Calculated properties

With DFT (PBE), we obtain for Ga3Al2PAs4 in R3m, rhombohedral (+2% uniaxial strain along [0001], other dimensions held) a mean nearest-neighbor separation of 2.466 Å, a smallest first-neighbour distance of phosphorus of 2.417 Å and a largest P–ligand distance in the first coordination shell of 2.451 Å.
Calculations on L10 FePt in P4/mmm (-0.5% biaxial strain in the (001) plane) with DFT (r2SCAN) yield a net spin moment of 1.8 Bohr magnetons per atom. Experiment gives unstrained FePt (P4/mmm) a net moment of 1.7 μB/atom.
With DFT (LDA), we obtain for a 2D form of BiCl3 (bismuth chloride) (+1.6% uniaxial strain in its plane, at right angles to a shortest lattice vector, other dimensions held) an ionization potential of 7.8 eV.
Calculations on ScGaN2 in Pmmn with DFT (PBE) yield an atomic volume of 11 Å^3/atom.
With vdW-DF-cx, we obtain for ZrNbCN in P4/mmm, tetragonal (-1% uniaxial strain along [001]) an atomic volume of 12 Å^3/atom.
Calculations on PtCu2Al3 in Fmm2, orthorhombic with MACE-MPA-0 (machine-learned potential) yield a ΔH_f of -0.3 eV per atom.
With WC, we obtain for Nb3WO8 in P2/m, monoclinic a density of states within about 0.4 eV of the Fermi energy of 0.443 states/eV per atom.
Calculations on MnN (manganese mononitride) in Fm-3m, cubic with DFT (PBEsol) (remark: doubtful) yield a degree of spin polarisation around E_F of -9.31 % and a ΔE relative to the ZB phase of 93.28 meV atom⁻¹.
With DFT (PBEsol), we obtain for Ga4PAs3 in P-4m2, tetragonal (remark: doubtful) a mean electronic dielectric constant ε_∞ of 13.61 and a n_avg (long-wavelength limit, mean over directions) of 3.689. In the lab, GaAs0.75P0.25 (alloy) shows a refractive index of 3.45 (polycrystal, at 780 nm, 87 K, Se- or Te-doped, n~1e18 cm-3). In the lab, GaP0.25As0.75 (alloy, F-43m) shows an electronic permittivity of 10.291 (single crystal, 300 K, infrared optical measurement).
Calculations on PtPd2NiSi4 in Pm (-1.5% biaxial strain in the (001) plane) with DFT (LDA) yield a density of states within about 0.2 eV of the Fermi energy of 0.310 states/eV per atom, an elastic strain energy of 5.191 meV atom⁻¹ and a mean in-plane stress (negative in compression) of -4.144 GPa.
Calculations on HfZr2TiO8 in I-42m (+1.6% uniaxial strain along [001]) with DFT (PBE) yield a mean transverse strain ε_trans of -0.257 %.
Calculations on a 2D form of Sc2Ge2Se5 (-1% biaxial strain in its plane) with DFT (LDA) yield a mean nearest-neighbor separation of 2.657 Å, a thickness between the outermost atoms of 12.69 Å, a smallest first-neighbour distance of selenium of 2.561 Å and a largest Se–ligand distance in the first coordination shell of 2.808 Å.
Calculations on Mg3ZnS4 in C2/m, monoclinic with DFT (PBEsol) yield a ΔH_f of -1.2 eV per atom.
Calculations on PbSnSTe in Pmmn (-1.2% uniaxial strain along [001]) with DFT (PBE) yield a largest S–ligand distance in the first coordination shell of 3.130 Å and a mean transverse strain ε_trans of 0.415 %.
Calculations on SnGeSi2O8 in Pmmm (+3% biaxial strain in the (001) plane, other dimensions held) with DFT (PBEsol) yield a mean nearest-neighbor separation of 1.874 Å, a smallest first-neighbour distance of silicon of 1.802 Å and a largest Si–ligand distance in the first coordination shell of 1.943 Å.
Calculations on RbLaAu4O8 in I-4, tetragonal with SCAN yield a calculated E_g^dir of 2.144 eV.
With PET-OMat-S (machine-learned potential), we obtain for Sr2PbTi3O9 in P4/mmm, tetragonal (at 4 GPa) an atomic volume of 12 Å^3/atom.
Calculations on Mg3HgTe4 in R3m, rhombohedral with DFT (PBE) yield a ρ of 4.642 g cm⁻³, a mean nearest-neighbor separation of 2.827 Å, a lattice parameter a of 4.637 Å, a c of 45.18 Å and an average nearest-neighbor distance at the 4-coordinate Mg site of 2.824 Å.
Calculations on double perovskite LiLa2RuO6 with HSE06@PBE yield a calculated energy band gap of 2.2 eV.
Calculations on YN (yttrium nitride) in P63/mmc, hexagonal (started as NiAs type) with B3LYP yield a calculated E_g^dir of 1.761 eV. In experiments on YN (Fm-3m), the smallest direct gap is 1.45 eV (powder, optical absorption edge).
Calculations on a 2D form of GaS (gallium(II) sulfide) with HSE06@PBE yield an ionization potential of 6.7 eV.
With DFT (PBE), we obtain for Ag5CuGe2 in Pmm2, orthorhombic a density of states within about 0.2 eV of the Fermi energy of 0.263 states/eV per atom.
With hybrid DFT (HSE06), we obtain for a 2D form of Sb2S3 (antimony sulfide) (+0.5% biaxial strain in its plane) an electron affinity χ of 5.0 eV.
Calculations on PbSrNb2O6 in P4/mmm, tetragonal (-2.4% biaxial strain in the (001) plane) with DFT (r2SCAN) (remark: doubtful) yield an elastic strain energy of 20.25 meV atom⁻¹.